Computed values

r2SCAN gives a C atom occupying an O lattice site (C<sub>O</sub>) (site 3 of 4) in CaAl<sub>2</sub>O<sub>4</sub> (space group P2<sub>1</sub>/m) (x_C = 12.5%) a computed E<sub>LUMO</sub> − E<sub>HOMO</sub> of 0.832 eV.
EAM (force field) predicts that Co<sub>5</sub>Pt<sub>3</sub>Pd<sub>2</sub> (space group P4/mmm) has a compression modulus of 213 GPa.
BEEF-vdW predicts that Cu<sub>2</sub>Ni<sub>3</sub>Pd<sub>2</sub> (space group Cm) has a computed bandgap energy of 0.00 eV.
CHGNet 0.3.0 (machine-learned potential) predicts that a (11-20)-oriented surface of beta-SnTe (film thickness 4.4 Å) has an E<sub>surf</sub> of 0.10 J/m².
PBEsol predicts that N substituting for C in Ti4NbC4 (space group I4/m) (1 in 16) has a substitutional energy of -2.19 eV.
LDA predicts that a (100)-oriented surface of Ni<sub>3</sub>Al<sub>2</sub> (space group Fdd2) (film thickness 8.4 Å) has an electronic density of states near the Fermi level (within about 0.2 eV) of 0.657 states/eV per atom.
HSE06 predicts that a (11-20)-oriented surface of BaLaPd<sub>2</sub>P<sub>2</sub> (space group P-3m1) (film thickness 8.4 Å) has a computed bandgap energy of 0.00 eV.
r2SCAN gives a neutral In-on-Sc antisite defect (In<sub>Sc</sub>) in Sc<sub>2</sub>In<sub>3</sub>GaN<sub>6</sub> (space group C2/m) (cell size N<sub>atoms</sub> = 36) (remark: doubtful: the cells may differ in a second way, such as a distortion that only some of them made, so their differences needn't come from the stated change) a maximum displacement of a host atom from its unrelaxed position of 0.270 Å.
HSE06+D3(BJ) gives AlSnTe (space group C2/m) a volume per atom of 30.9 Å³ per atom.
rev-vdW-DF2 predicts that ZrHfS<sub>3</sub>Te (space group Cm) has an electronic density of states near the Fermi level (within about 0.4 eV) of 0.204 states/eV per atom.
PBEsol predicts that a (001)-oriented surface of TiBi<sub>4</sub> (space group C2/c) (film thickness 6.8 Å) (remark: doubtful: the cells may differ in a second way, such as a distortion that only some of them made, so their differences needn't come from the stated change) has an electronic density of states near the Fermi level (within about 0.2 eV) of 0.502 states/eV per atom.
WC predicts that ThTlAuSeS2 (space group Cmcm) (remark: doubtful: it includes the strain energy of another functional's geometry) has an energy of mixing ΔE<sub>mix</sub> (reference states: ThTlAuSe<sub>3</sub> and ThTlAuS<sub>3</sub>, both in space group Cmcm) of 2.455 meV atom⁻¹.
HSEsol gives a (100)-oriented surface of Tl<sub>5</sub>Br<sub>4</sub>I (space group C2/m) (film thickness 13.5 Å) an E<sub>vac</sub> − E<sub>CBM</sub> of 2.81 eV.
PBEsol predicts that a Sb atom occupying a Ga lattice site (Sb<sub>Ga</sub>) in delafossite AgGaO<sub>2</sub> (space group R-3m) (1 out of 7) (remark: doubtful) has a computed largest energy gap near the Fermi level of 0.417 eV. In the lab, undoped AgGaO2 (R-3m) shows an optical gap of 2.4 eV (powder, optical onset).
HSE06 gives NbMo<sub>3</sub>Al<sub>4</sub> (space group I4mm) a computed bandgap energy of 0.00 eV.
PBEsol gives the (100) surface of CdNiF4 (space group Cmmm) (10.4 Å film) an E<sub>surf</sub> of 0.60 J/m².
GAM gives a neutral Cl vacancy defect (Vac<sub>Cl</sub>) (site 3 of 3) in RbCrCl<sub>3</sub> (space group C2/c) (cell size N<sub>atoms</sub> = 40) (remark: not the ground state) a cell spin magnetic moment of 33 μB and a highest spin moment of any atom of 4.027 μB.
PBEsol gives Na<sub>2</sub>ScSbSeS<sub>3</sub> (space group Pm) a static dielectric constant of 28.1.
r²SCAN+D3(BJ) gives a neutral Te vacancy defect (Vac<sub>Te</sub>) (site 1 of 2) in Sb<sub>4</sub>Te<sub>2</sub>Se (space group C2/m) (cell size N<sub>atoms</sub> = 42) an average outward relaxation of the first-neighbor shell around the defect of -0.162 Å and a maximum displacement of a host atom from its unrelaxed position of 0.299 Å.
BEEF-vdW predicts that a (11-20)-oriented surface of Ag<sub>3</sub>Cu<sub>2</sub>Al<sub>3</sub> (space group R3m) (film thickness 7.1 Å) has a computed bandgap energy of 0.00 eV.
PBEsol gives a neutral Co-on-Ru antisite defect (Co<sub>Ru</sub>) (site 2 of 3) in Ca<sub>2</sub>Ru<sub>3</sub>CoGe<sub>4</sub> (space group P-4m2) (supercell size: 30 atoms, reference: pure elements) an E<sub>f</sub> of -0.06 eV.
r²SCAN+D3(BJ) gives Hf2TiS3Se3 (space group R3) an E<sub>form</sub> of -1.62 eV atom⁻¹.
MACE-MPA-0 (machine-learned potential) predicts that a (010)-oriented surface of VWGeSi<sub>3</sub> (space group Amm2) (film thickness 9.0 Å) has an E<sub>surf</sub> of 1.62 J/m².
PBEsol gives a neutral Mg vacancy defect (Vac<sub>Mg</sub>) in MgCdTe<sub>2</sub> (space group Pmn2<sub>1</sub>) (cell size N<sub>atoms</sub> = 32) (remark: doubtful) a cell spin magnetic moment of 0.270 μB and a highest spin moment of any atom of 0.039 μB.
BEEF-vdW gives VCr<sub>6</sub> (space group C2/m) a volume per atom of 11.8 Å³ per atom.
GAM gives a (100)-oriented surface of BaPtSi<sub>3</sub> (space group I4mm) (film thickness 8.8 Å) a workfunction of 3.45 eV.
mBEEF predicts that the (010) surface of Ag4Al3 (space group Cm) (7.4 Å film) has a workfunction of 4.22 eV.
r²SCAN+D3(BJ) predicts that a neutral Bi vacancy defect (Vac<sub>Bi</sub>) (site 1 of 2) in BaBi<sub>4</sub>O<sub>6</sub>Cl<sub>2</sub> (space group I4/mmm) (supercell size: 26 atoms, reference: pure elements) has an E<sub>f</sub> of 5.24 eV.
TASK predicts that the (11-20) surface of SrPdF6 (space group R-3m) (10.9 Å film) has a computed lowest direct band-gap energy E<sub>dir</sub> of 2.232 eV.
PBEsol gives an In atom occupying a Ca lattice site (In<sub>Ca</sub>) in Ca<sub>6</sub>MoO<sub>8</sub> (space group I4/mmm) (1 out of 12) a substitutional energy of 4.26 eV.
HSE06 gives a (110)-oriented surface of La<sub>5</sub>As<sub>4</sub>S (space group I4/mmm) (film thickness 9.1 Å) (remark: doubtful: it includes the strain energy of another functional's geometry) an E<sub>surf</sub> of 0.61 J/m².
HSEsol+SOC predicts that RuN<sub>2</sub> (space group Pnnm) has an electronic density of states near the Fermi level (within about 0.2 eV) of 0.209 states/eV per atom.